First-principles data

* iron uranate (space group Pca2$_{1}$, orthorhombic): r2SCAN+U rms displacement u$_{rms}$ of Fe along [100] at T = 298 K 0.072 Å, √⟨u_b²⟩ of Fe at 298 K 0.084 Å, √⟨u_c²⟩ of Fe at 298 K 0.081 Å, rms displacement u$_{rms}$ of U along [100] at T = 298 K 0.062 Å, √⟨u_b²⟩ of U at 298 K 0.057 Å, √⟨u_c²⟩ of U at 298 K 0.061 Å
* monoclinic MnBiS2Br (space group C2/m): r2SCAN meta-GGA maximum phonon frequency 312 1/cm, maximum ω$_{LO}$(Γ) 310 1/cm, phonon band center 150 1/cm, Debye temperature Θ$_{D}$ based on the mean phonon frequency ⟨ω⟩ 288 K, maximum phonon gap 0 1/cm, zero-point vibrational energy 27.9 meV atom⁻¹
* Fe$_{2}$Mo$_{3}$O$_{8}$ (space group Cmc2$_{1}$, orthorhombic): r2SCAN+U net magnetization 0.00 μB/atom
* Cd2P3I (space group C2/c): r2SCAN meta-GGA calculated E$_{gap}$ 1.41 eV [experiment: band gap = 1.74 eV (powder)]